DFT results

## LaCo<sub>2</sub>B<sub>2</sub> in I4/mmm, #139
PBE results
resistivity times mean free path, ρλ (along c): 11.26 10⁻¹⁶ Ω m²

## Cd2Zn3S3Se2 in R3m
LDA results
remark: doubtful: it includes the strain energy of another functional's geometry
formation energy: -0.69 eV/atom

## Sb<sub>10</sub>Te<sub>3</sub> in R-3m, #166
PBE+D3(BJ) results
formation energy: -0.05 eV/atom

## TaVNb<sub>2</sub>S<sub>8</sub>, isolated sheet, -2.4% biaxial strain in its plane
PBE results
calculated band gap: 0.00 eV

## ordered Ta<sub>0.75</sub>Nb<sub>0.25</sub>Ir in I4/mmm, #139
SevenNet-l3i5 (machine-learned potential) results
lowest optical phonon at the zone centre (negative if imaginary): 56.48 cm⁻¹

## Li<sub>3</sub>TaO<sub>4</sub> (trilithium tantalate) in Pmn2<sub>1</sub>, #31
PBE results
volume: 11.6 Å³/atom
experiment: Li3TaO4 (C2/c): volume 9.43 Å³/atom (293 K, diffraction)

## LiGaMo<sub>2</sub>O<sub>8</sub> in P-1, #2
PET-MAD-S 1.6 (machine-learned potential) results
volume: 13.0 Å³/atom
experiment: volume 12.93 Å³/atom (293 K, diffraction)

## L12 Ni3Mn in Pm-3m
PBEsol results
lowest optical phonon at the zone centre (negative if imaginary): 221.3 cm⁻¹

## In<sub>2</sub>AlAsSb<sub>2</sub> in P3m1, #156, +2% biaxial strain in the (0001) plane
PBEsol results
volume: 31.5 Å³/atom

## SbGaSe<sub>2</sub>Te in R3m, #160
LDA results
volume: 25.1 Å³/atom

## PbSnO<sub>3</sub> (lead metastannate) in P4mm, #99
GW (G₀W₀@PBE) results
calculated band gap: 2.36 eV
experiment: PbSnO3 (Fd-3m): band gap 2.8 eV (powder, UV-vis diffuse reflectance)

## PbSi<sub>4</sub>C<sub>3</sub>Ge<sub>2</sub> in I-4m2, #119
SCAN results
volume: 15.6 Å³/atom

## Ba<sub>2</sub>LaTaO<sub>6</sub> in C2/m, #12
revPBE results
calculated band gap: 3.64 eV

## HfSi (hafnium monosilicide) in Cmmm, #65, on the lattice of TiSi
PBEsol results
lowest optical phonon at the zone centre (negative if imaginary): 180.4 cm⁻¹

## MnFe<sub>2</sub>Ni<sub>3</sub> in C2/m, #12, -1.5% biaxial strain in the (100) plane
LDA results
magnetic moment: 1.30 μB/atom

## VWSe<sub>2</sub>Te<sub>2</sub> in P-6m2, #187, on the lattice of TaWSe2Te2
PBE results
density of states within about 0.2 eV of the Fermi level: 0.315 states/eV per atom
spin polarisation near the Fermi level: -13.81 %
largest spin moment on one atom: 1.306 μB

## GeBiGaS<sub>4</sub> in I-4m2, #119
PBE results
volume: 22.4 Å³/atom

## TaCoCu in Cmcm, #63, +3% shear strain between [001] and [010]
PBEsol results
mean distance to the nearest neighbour: 2.473 Å
shortest distance from Cu to its first shell of neighbours: 2.324 Å
longest distance from Cu to its first shell of neighbours: 2.403 Å

## trigonal Sc2YBN4 in P3m1, at 8 GPa
PBEsol results
volume: 12.6 Å³/atom

## simple cubic elemental bismuth in Pm-3m, #221
WC results
volume: 33.8 Å³/atom
experiment: Bi (R-3m): volume 34.99 Å³/atom (4 K, diffraction)

## Ni<sub>6</sub>PbO<sub>8</sub> in I4/m, #87
PBE+U results
magnetic moment: 0.00 μB/atom

## ZnGeN<sub>2</sub> (zinc germanium dinitride) in Ima2, #46
LDA results
density of states within about 0.2 eV of the Fermi level: 0.034 states/eV per atom

## WAl<sub>5</sub> in P6<sub>3</sub>22, #182
r2SCAN results
density of states within about 0.4 eV of the Fermi level: 0.169 states/eV per atom

## In<sub>2</sub>GaAs<sub>2</sub>Sb in P3m1, #156
LDA results
density of states within about 0.2 eV of the Fermi level: 0.070 states/eV per atom